HSE06 hybrid DFT gives tetragonal Ti6CoPt in I4/mmm (under biaxial strain of -1% in the (001) plane) a strain energy per atom of 1.847 meV/atom and a ⟨σ∥⟩ (tension positive) of -1.626 GPa.
In the lab, C30H36Br2N2O4 (P-1) at ambient pressure shows a volume of 9.52 Å³/atom (153 K, diffraction). r2SCAN+D3(BJ) predicts that triclinic C30H36Br2N2O4 in P-1 (at 0.5 gigapascals) has a mean atomic volume of 8.9 Å^3/atom.
Measurements on ZnTe (F-43m) find a Poisson's ratio of 0.3 and a longitudinal speed of sound of 3.8 km/s (298 K). GGA-PBEsol gives wurtzite ZnTe in P63mc a C13 of 27.39 GPa, a C33 of 99.86 GPa, a C44 of 19.50 GPa, a Poisson's ratio from the Hill-averaged bulk and shear moduli of 0.297, a polycrystalline P-wave velocity of 3.783 km s⁻¹ and a transverse sound velocity vt of the polycrystalline aggregate of 2.034 km s⁻¹.
AM05 gives cubic NaLaTa2O6 in Fm-3m a DOS near EF (about ±0.2 eV) of 0.290 states/eV per atom.
SevenNet-l3i5 (machine-learned potential) predicts that rhombohedral V6AgSe8 in R-3 (remark: without LO-TO splitting) has a highest-frequency Γ mode without LO–TO splitting of 307 cm^-1.
SOGGA11 gives M-type LuTaO4 in C2/c (-1% biaxial strain in the (001) plane) a reciprocal of the direction-averaged inverse hole effective mass of 2.018 m_0.
HSE06 hybrid DFT predicts that orthorhombic La4ZnAg5 in Amm2 has a mean atomic volume of 26.4 Å^3/atom.
r2SCAN meta-GGA gives tetragonal V6WRu in P4/mmm a formation enthalpy of -0.20 eV/atom.
LDA+U gives rhombohedral CoGaB2O6 in R-3 (ferromagnetic) a magnetization M of 0.40 Bohr magnetons per atom.
SevenNet-l3i5 (machine-learned potential) predicts that rhombohedral Ca4HgPb2 in R-3m has a bulk elastic modulus of 30 GPa.
WC predicts that trigonal In2TiF6 in P-3m1 (remark: doubtful) has a me* of 4.87 m_0.
EAM (force field) gives cubic Mo15Co in Pm-3m a mean atomic volume of 15.5 Å^3/atom.
PET-MAD-S 1.6 (machine-learned potential) gives tetragonal CaHgGe in P4/nmm a wavenumber of the lowest-lying optical phonon at the Brillouin zone centre (negative if imaginary) of 63.30 cm^-1.
optB88-vdW gives tetragonal NaPbSeF in P4/nmm a reciprocal of the direction-averaged inverse hole effective mass of 0.749 m_0.
PET-OMat-S (machine-learned potential) gives Hf3AuN in Pm-3m a formation enthalpy of -0.98 eV/atom.
r2SCAN meta-GGA predicts that cubic V3Fe in Pm-3n has a Poisson's ratio from the Hill-averaged bulk and shear moduli of 0.318, a polycrystalline P-wave velocity of 7.137 km s⁻¹, a transverse sound velocity vt of the polycrystalline aggregate of 3.685 km s⁻¹ and a θD from the mean sound velocity of 532.3 K.
r2SCAN+D3(BJ) predicts that C18H8N4Se2 in C2/m (at 1 GPa) has a DOS near EF (about ±0.4 eV) of 0.146 states/eV per atom.
PBEsol+SOC predicts that Cs3OsO4 in I4/mmm has a magnetization M of 0.12 Bohr magnetons per atom.
GGA-PBEsol gives tetragonal Sr2Y2O5 in P4/mmm (lattice parameters set to Sr2Sc2O5 values) a theoretical smallest direct gap of 2.701 eV.
PET-OMAD-S (machine-learned potential) predicts that Zn6LaSc in P4/mmm has a mean atomic volume of 17.5 Å^3/atom.
r2SCAN meta-GGA gives KAuCdS2 in P2/c a mean bond length between the S site and its 3 nearest neighbours of 2.524 Å.
GGA-PBEsol predicts that monoclinic Rh2Cu4Al in C2/m has a mean atomic volume of 12.4 Å^3/atom.
HSE06 hybrid DFT gives tetragonal SrPbIn2Al2Te8 in P422 a theoretical electronic band gap of 1.45 eV.
r2SCAN meta-GGA gives tetragonal Li8Si in I4/mmm (remark: doubtful) a lattice parameter along the a axis of 8.430 Å, a lattice parameter c of 4.383 Å and an average nearest-neighbor distance of 2.598 Å.
GGA-PBEsol predicts that trigonal Sr5PbS6 in P-31m has a wavenumber of the lowest-lying optical phonon at the Brillouin zone centre (negative if imaginary) of 45.93 cm^-1, an orientationally averaged electronic relative permittivity εr,∞ of 5.742, a direction-averaged n(0) of 2.396 and a birefringence Δn (ne − no) of 0.071.
PET-MAD-S 1.6 (machine-learned potential) gives rhombohedral Y2Ru3Cu in R-3m (biaxially strained by +3.6% in the (0001) plane, cell otherwise fixed) a strain energy per atom of 42.21 meV/atom and a ⟨σ∥⟩ (tension positive) of 10.05 GPa.
r2SCAN meta-GGA predicts that HfCo2Sn in P42/mmc (spins alternating (110) planes) (remark: doubtful: it includes the strain energy of another functional's geometry) has a total energy with respect to the ferromagnetically initialised solution of 189.6 meV per Co atom.
HSE06+D3 predicts that orthorhombic C10H4F2O2S in Pnma has a theoretical electronic band gap of 4.52 eV.
LDA+SOC gives cubic USi3 in Pm-3m a DOS near EF (about ±0.2 eV) of 0.871 states/eV per atom and a Fermi-surface average of vF of 3.756 10⁵ m/s.
DFT-LDA gives tetragonal MnAlPb in P4/nmm (remark: doubtful) a MAE per atom (> 0 for easy axis) of 0.271 meV/atom, an E_MCA/V (easy axis positive) of 2.513 MJ/m³ and an orbital contribution to the magnetic moment of the most magnetic element of 0.048 Bohr magnetons.
r2SCAN meta-GGA predicts that tetragonal CrRuIr2 in P4/mmm (lattice parameters set to NbRuIr2 values) (remark: doubtful) has a DOS near EF (about ±0.2 eV) of 0.884 states/eV per atom, a Fermi-surface average of vF of 4.626 10⁵ m/s, a spin polarization near EF of 17.19 %, a Hill-averaged shear modulus GH of 147.6 GPa, a Young's modulus (Voigt–Reuss–Hill average) of 351.6 GPa and a C11 of 332.7 GPa.
r2SCAN meta-GGA gives anti-CdI2-type Ti2O a mean atomic volume of 12.2 Å^3/atom.